{"compound": "cubic Nb₃Sb₂Te₅", "space_group": "No. 217", "method": "r²SCAN+rVV10", "average volume per atom [Å³/atom]": 23.9}
{"compound": "cubic Sn₃Ag₃Ge₂P₆", "space_group": "No. 217", "method": "r²SCAN+rVV10", "average volume per atom [Å³/atom]": 22.0}
{"compound": "monoclinic thallium lutetium scandium telluride (Tl₂LuSc₅Te₁₀)", "space_group": "No. 12", "method": "hybrid DFT (HSE06)", "average volume per atom [Å³/atom]": 33.4}
{"compound": "rhombohedral nickel cobalt oxide (NiCoO₃)", "space_group": "No. 148", "method": "r²SCAN+U", "average volume per atom [Å³/atom]": 8.9}
{"compound": "Ge2ON2", "space_group": "P63/m", "measured": "Ge2ON2 (Cmc21): volume 13.68 Å³/atom (diffraction)", "method": "DFT (r2SCAN)", "average volume per atom [Å³/atom]": 16.9}
{"compound": "CaAg", "space_group": "Cmcm", "measured": "volume 27.05 Å³/atom (diffraction)", "method": "r²SCAN+rVV10", "average volume per atom [Å³/atom]": 26.3}
{"compound": "spinel Ga₂ZnO₄", "method": "DFT (r2SCAN)", "average volume per atom [Å³/atom]": 10.3}
{"compound": "tetragonal Mg-Au compound Mg₂Au", "space_group": "No. 129", "measured": "Mg2Au (Pnma): volume 18.99 Å³/atom (diffraction)", "method": "DFT (r2SCAN)", "average volume per atom [Å³/atom]": 19.8}
{"compound": "Hf3C2Te", "space_group": "P63/mmc", "method": "r²SCAN+rVV10", "average volume per atom [Å³/atom]": 15.6}
{"compound": "CoNiBe2", "space_group": "P4/mmm", "method": "DFT (r2SCAN)", "average volume per atom [Å³/atom]": 8.5}
{"compound": "tetragonal Au₃Zn₂CuSi₂Te₈", "space_group": "No. 81", "method": "DFT (r2SCAN)", "average volume per atom [Å³/atom]": 28.6}
{"compound": "orthorhombic calcium carbide (CaC₂)", "space_group": "No. 63", "measured": "CaC2 (P-1): volume 16.32 Å³/atom (diffraction)", "method": "DFT (r2SCAN)", "average volume per atom [Å³/atom]": 12.8}
{"compound": "Na2AgCu3O6", "space_group": "C2/m", "method": "r²SCAN+U", "average volume per atom [Å³/atom]": 11.2}
{"compound": "ZnSnSbP", "space_group": "Cc", "method": "r²SCAN+rVV10", "average volume per atom [Å³/atom]": 26.3}
{"compound": "orthorhombic cesium gallium oxide (Cs₂GaO₂)", "space_group": "No. 72", "method": "DFT (r2SCAN)", "average volume per atom [Å³/atom]": 50.1}
{"compound": "rhombohedral scandium zirconium nitride (Sc₈ZrN₆)", "space_group": "No. 148", "method": "DFT (r2SCAN)", "average volume per atom [Å³/atom]": 14.2}
{"compound": "orthorhombic Mo₂NH₂", "space_group": "No. 43", "method": "DFT (r2SCAN)", "average volume per atom [Å³/atom]": 8.2}
{"compound": "orthorhombic Zn₃LaSrNaO₆", "space_group": "No. 33", "method": "DFT (r2SCAN)", "average volume per atom [Å³/atom]": 13.3}
{"compound": "Cu3Mg2TaO6", "space_group": "P63/mcm", "method": "r²SCAN+U", "average volume per atom [Å³/atom]": 11.8}
{"compound": "orthorhombic chromium oxide (CrO₃)", "space_group": "No. 62", "measured": "CrO3 (Ama2): volume 14.71 Å³/atom (diffraction)", "method": "r²SCAN+rVV10", "average volume per atom [Å³/atom]": 12.1}
{"compound": "orthorhombic Gd-Mn-Ni-Cu compound GdMnNi₂Cu₂", "space_group": "No. 65", "method": "DFT (r2SCAN)", "average volume per atom [Å³/atom]": 14.6}
{"compound": "pre-perovskite PbTiO3", "space_group": "I4/m", "measured": "volume 14.65 Å³/atom (293 K, diffraction)", "method": "hybrid DFT (HSE06)", "average volume per atom [Å³/atom]": 14.8}
{"compound": "monoclinic nickel gallium oxide (NiGa₁₂O₁₉)", "space_group": "No. 12", "method": "DFT (r2SCAN)", "average volume per atom [Å³/atom]": 10.4}
{"compound": "rhombohedral Co₄Mn₂GeSi", "space_group": "No. 166", "method": "DFT (r2SCAN)", "average volume per atom [Å³/atom]": 11.2}
{"compound": "tetragonal Mg-Cd-In compound MgCdIn₂", "space_group": "No. 139", "method": "r²SCAN+rVV10", "average volume per atom [Å³/atom]": 22.8}
{"compound": "Li2CuNi7TiO11", "space_group": "P1", "method": "DFT (r2SCAN)", "average volume per atom [Å³/atom]": 8.9}
{"compound": "wurtzite BeS", "method": "DFT (r2SCAN)", "average volume per atom [Å³/atom]": 14.5}
{"compound": "rhombohedral Hf-Ti-Ta-Nb compound HfTiTa₃Nb₃", "space_group": "No. 166", "method": "DFT (r2SCAN)", "average volume per atom [Å³/atom]": 18.3}
{"compound": "hexagonal molybdenum nitride (Mo₂N)", "space_group": "No. 194", "measured": "Mo2N (I41/amd): volume 11.76 Å³/atom (diffraction)", "method": "DFT (r2SCAN)", "average volume per atom [Å³/atom]": 12.0}
{"compound": "orthorhombic LaAsSe", "space_group": "No. 62", "method": "r²SCAN+rVV10", "average volume per atom [Å³/atom]": 25.7}
{"compound": "monoclinic magnesium titanium nitride (Mg₃Ti₄N₇)", "space_group": "No. 12", "method": "DFT (r2SCAN)", "average volume per atom [Å³/atom]": 9.7}
{"compound": "KPo4Te3", "space_group": "P4/mmm", "method": "r²SCAN+rVV10", "average volume per atom [Å³/atom]": 35.6}